Calculated properties

compound  space group  case  theory  remark  result  expt.
CsInO2  P63/mmc, #194  at a pressure of 8 GPa  PBEsol  without LO-TO splitting  highest-frequency Γ mode without LO–TO splitting 502 1/cm  -
B2 CoAl  Pm-3m  -  PBEsol  -  Poisson's ratio from the Hill-averaged bulk and shear moduli 0.249; speed of sound (longitudinal, polycrystalline) 7.467 km s⁻¹; polycrystalline shear wave velocity 4.316 km s⁻¹; Debye temperature from elastic wave velocities 634.9 K  Debye temperature = 630 K (calorimetric, adiabatic low-temperature calorimetry)
CoNiTi2O6  R3  +1% uniaxial strain along [0001]  MACE-MPA-0 (machine-learned potential)  -  cell volume per atom 10.6 A^3/atom  -
fcc copper  -  -  PBE+rVV10L  -  elastic constant C44 82.76 GPa; Poisson's ratio from the Hill-averaged bulk and shear moduli 0.338; speed of sound (longitudinal, polycrystalline) 4.926 km s⁻¹; polycrystalline shear wave velocity 2.438 km s⁻¹; Debye temperature from elastic wave velocities 357.6 K  C44 = 75.7 GPa (single crystal, 298 K), Poisson's ratio = 0.33 (fcc, polycrystal), longitudinal speed of sound = 4760 m/s (298 K, annealed), transverse speed of sound = 2325 m/s (fcc), Debye temperature = 340 K (approximate value)
MnCu3N  P4/mmm, #123  -  PBE  not the ground state  calculated VBM–CBM gap 0.00 eV  -
Co2Pt3Ni  C2/m, #12  (001) in-plane biaxial strain of -0.5%  PBEsol  -  cell length a 13.64 Å; lattice constant b 2.654 Å; lattice parameter c 4.512 Å; density ρ 16.24 g/cc; average nearest-neighbor distance ⟨d_NN⟩ 2.577 Å; distance from cobalt to the closest atom in its first coordination shell 2.553 Å  -
Al6N5P  P3m1, #156  -  r2SCAN  -  electronic DOS in a window of about ±0.4 eV centered on the Fermi energy 0.056 states/eV per atom  -
Hf2Sn2TeS3Se4  -  2D sheet  HSE06@PBE  -  calculated lowest direct bandgap 0.504 eV  -
YAg3  Fm-3m, #225  same cell size and shape as YCd3  PBEsol  -  calculated VBM–CBM gap 0.00 eV  -
tungsten(IV) sulfide (WS2)  P63/mmc, #194  (0001) in-plane biaxial strain of -0.5%  PBE+D3(BJ)  -  strain perpendicular to the (0001) plane 0.166 %  -
MoSe2  -  sheet, -1.2% uniaxial strain in its plane, at right angles to a shortest lattice vector  PET-OMat-S (machine-learned potential)  -  lowest Γ-point phonon frequency excluding acoustic modes (imaginary reported as negative) 162.0 1/cm  -
KMgNiO6I  P312, #149  under biaxial strain of +3.6% in the (0001) plane, other dimensions fixed  PBEsol  doubtful  directional harmonic mean hole mass ⟨1/m_h*⟩⁻¹ 8.160 m0  -
rock-salt SrS  Fm-3m  +1% uniaxial strain along [001]  r2SCAN  -  lowest Γ-point phonon frequency excluding acoustic modes (imaginary reported as negative) 170.1 1/cm  -
Ti5V3Si8  Cmmm, #65  [001] axis strained uniaxially by +2%  r2SCAN  -  maximum first-shell bond length around silicon 2.854 Å  -
rock-salt LiBr  Fm-3m  -  vdW-DF2  -  cell volume per atom 22.4 A^3/atom  volume = 20.81 Å³/atom (diffraction)
WMo3S8  Pmm2, #25  (010) in-plane biaxial strain of +1%  PBE+D3(BJ)  doubtful  CBM effective mass 0.72 m0  -
ScInN2  Pmm2, #25  (001) in-plane biaxial strain of +0.75%  PBE  -  calculated lowest direct bandgap 1.467 eV  -
BaSnZrNbO6  P4mm, #99  -  SevenNet-0 (machine-learned potential)  -  heat of formation -2.56 eV atom⁻¹  -
wurtzite boron monophosphide  -  -  r2SCAN  -  heat of formation -0.48 eV atom⁻¹  BP (F-43m): formation enthalpy = -115.5 kJ/mol (298 K, fluorine combustion calorimetry)
Ga2AlPAs2  Imm2  -  PBE  -  heat of formation -0.42 eV atom⁻¹  -
Cd2SO  P4/mmm, #123  under biaxial strain of +1% in the (110) plane, other dimensions fixed  PET-OMat-S (machine-learned potential)  -  energy difference ΔE with respect to the unstrained lattice 2.112 meV/atom; mean biaxial stress (tension positive) 1.887 GPa  -
Rb2PbPBr  Cmmm, #65  -  PET-OMAD-S (machine-learned potential)  -  lowest Γ-point phonon frequency excluding acoustic modes (imaginary reported as negative) 28.55 1/cm  -
A15 V3Ge  -  -  PBE  -  cell volume per atom 13.5 A^3/atom  volume = 13.48 Å³/atom (diffraction)
YBiGa2O6  R3, #146  -  HSE06@PBE  -  calculated lowest direct bandgap 4.420 eV  -